Simulation summary

According to r²SCAN, orthorhombic ordered GeS₀.₅Se₀.₅ (space group Amm2) (under 1 GPa) has a calculated minimum direct energy gap of 1.031 eV. Experiment gives GeS0.5Se0.5 (alloy, Pnma) at ambient pressure a smallest direct gap of 1.38 eV (polarised absorption and photoreflectance).
According to LDA, trigonal AgCl₂Cu (space group P3m1) (+2.4% (0001) biaxial strain) has a calculated minimum direct energy gap of 0.194 eV.
According to rSCAN, WMoS4 (space group P-6m2) (at 0.5 GPa) has a calculated minimum direct energy gap of 1.666 eV. Experiment gives WMoS4 (alloy, P63/mmc) at ambient pressure a smallest direct gap of 1.92 eV (80 K, reflectance).
According to GW (G0W0 from LDA), cubic PtSiZr (space group F4̄3m) (-1.5% biaxial (001) strain at constant perpendicular cell length) has a calculated minimum direct energy gap of 2.501 eV.